Computed values

compound & symmetry & system & theory & remark & highest zone-center phonon [cm-1] & measured \\
\hline
Mg$_2$Ag$_2$Sr$_3$P$_4$ & P$\bar{3}$m1, no. 164 & (10$\bar{1}$0) biaxial strain, ε$_∥$ = +2%, ε$_⊥$ = 0 & PET-OMAD-S (machine-learned potential) & without LO-TO splitting & 312 & - \\
Pd3Se2 & R32 & at 2.5 GPa & DFT-PBEsol & without LO-TO splitting & 235 & - \\
spinel germanium nitride & - & - & DFT-PBEsol & without LO-TO splitting & 826 & highest zone-centre phonon 854 cm⁻¹ (polycrystal, Raman) \\
NOClF4 & I4cm & at 1.5 GPa & rVV10 & without LO-TO splitting & 2147 & - \\
BiCuO2 & P63/mmc & - & DFT-PBEsol & without LO-TO splitting & 690 & - \\
ordered Hf$_{0.5}$Ti$_{0.5}$V$_2$ & F$\bar{4}$3m, no. 216 & - & PET-OMat-S (machine-learned potential) & without LO-TO splitting & 283 & - \\
tetragonal BaPbPdSi₂ & I4mm & on the lattice of BaPdGeSi2 & DFT-HSE06 & without LO-TO splitting & 334 & - \\
Si2GeSn & Cm & -1.5% uniaxial strain along [010] & DFT-r2SCAN & without LO-TO splitting & 440 & - \\